HSEsol predicts that BaZn$_{2}$O$_{3}$ (Immm) has an average volume per atom of 12.9 Å³/atom.
r²SCAN gives SrRhBi (P2$_{1}$/c) an average volume per atom of 27.7 Å³/atom.
r2SCAN+rVV10 predicts that Sc$_{4}$Bi$_{3}$ (I-43d) has an average volume per atom of 24.9 Å³/atom.
r²SCAN predicts that Pb$_{2}$CdTeO$_{6}$ (P2$_{1}$/c) has an average volume per atom of 14.2 Å³/atom.
r²SCAN gives CoAs2 (P21/c) an average volume per atom of 15.3 Å³/atom. As measured, CoAs2 (P21/c) has a volume of 15.42 Å³/atom (diffraction).
r²SCAN gives BaDy$_{2}$Te$_{4}$ (Pnma) an average volume per atom of 35.8 Å³/atom. When it is measured, the volume is 35.06 Å³/atom (diffraction).
r²SCAN gives Co$_{2}$Pd$_{4}$As$_{3}$ (Amm2) an average volume per atom of 14.1 Å³/atom.
r2SCAN+rVV10 predicts that BaO3 (Aea2) has an average volume per atom of 16.4 Å³/atom.
r²SCAN predicts that beta-BeO has an average volume per atom of 7.1 Å³/atom. In the lab, BeO (P42/mnm) shows a volume of 6.97 Å³/atom (diffraction).
r2SCAN+U gives Ag1 F4 Mn1 (#14) an average volume per atom of 13.0 Å³/atom.
r2SCAN+rVV10 predicts that KSn(C$_{2}$O$_{4}$)F (P2$_{1}$/c) has an average volume per atom of 14.3 Å³/atom. In experiments on KSn(C2O4)F (P21/c), the volume is 15.36 Å³/atom (273 K, diffraction).
r2SCAN+rVV10 predicts that PtSnSe (P213) has an average volume per atom of 20.8 Å³/atom.
r²SCAN gives Hf$_{2}$Zr$_{6}$Pd$_{3}$Ag (P4/mmm) an average volume per atom of 20.2 Å³/atom.
r²SCAN predicts that ZrFe$_{2}$Si$_{2}$ (I4/mmm) has an average volume per atom of 14.3 Å³/atom.
rev-vdW-DF2 gives KTbS$_{2}$ (R-3m) an average volume per atom of 25.6 Å³/atom. Measurements on KTbS2 (R-3m) find a volume of 25.94 Å³/atom (295 K, diffraction).
r²SCAN predicts that PrBi$_{7}$Ti$_{6}$O$_{24}$ (P1) has an average volume per atom of 12.9 Å³/atom.
r2SCAN+U predicts that Y$_{7}$Cu$_{16}$MnO$_{32}$ (C2) has an average volume per atom of 10.7 Å³/atom.
r2SCAN+rVV10 gives SbN (P2$_{1}$3) an average volume per atom of 17.4 Å³/atom.
r2SCANh gives Cd$_{7}$Si$_{8}$As$_{5}$P$_{12}$ (P1) (nonmagnetic calculation) an average volume per atom of 21.7 Å³/atom.
r2SCAN+rVV10 predicts that LiAlSe2 (Pna21) has an average volume per atom of 23.0 Å³/atom.
r²SCAN gives Y$_{3}$Cu$_{2}$Ga (P-3m1) an average volume per atom of 21.6 Å³/atom.
r²SCAN gives Nb$_{6}$FeAl (Pm-3) an average volume per atom of 17.0 Å³/atom.
r²SCAN predicts that B$_{2}$O$_{3}$ (R-3c) has an average volume per atom of 13.2 Å³/atom. Experimentally, B2O3 (P3121) has a volume of 9.05 Å³/atom (diffraction).
r2SCAN+rVV10 gives Bi$_{2}$Sb$_{2}$Te$_{3}$Se$_{3}$ (R3m) an average volume per atom of 31.1 Å³/atom.
r²SCAN predicts that Nb$_{3}$Mo (Fm-3m) has an average volume per atom of 17.3 Å³/atom.
r²SCAN gives Pb$_{16}$CoAlO$_{32}$ (P2) (nonmagnetic calculation) an average volume per atom of 14.4 Å³/atom.
r2SCAN+D4 predicts that TaSe (R-3m) has an average volume per atom of 21.3 Å³/atom.
r²SCAN gives CdInSbTe (Pmm2) an average volume per atom of 35.5 Å³/atom.
r²SCAN predicts that Sc$_{4}$AsTe$_{3}$ (Cmmm) has an average volume per atom of 24.3 Å³/atom.
r²SCAN gives Sc$_{3}$Pd$_{2}$Hg$_{3}$ (P-62m) an average volume per atom of 19.8 Å³/atom.
r²SCAN gives Cu$_{3}$InTe$_{4}$ (P-4m2) an average volume per atom of 27.5 Å³/atom.
r²SCAN gives CePt$_{2}$Au$_{3}$ (Imm2) an average volume per atom of 19.2 Å³/atom.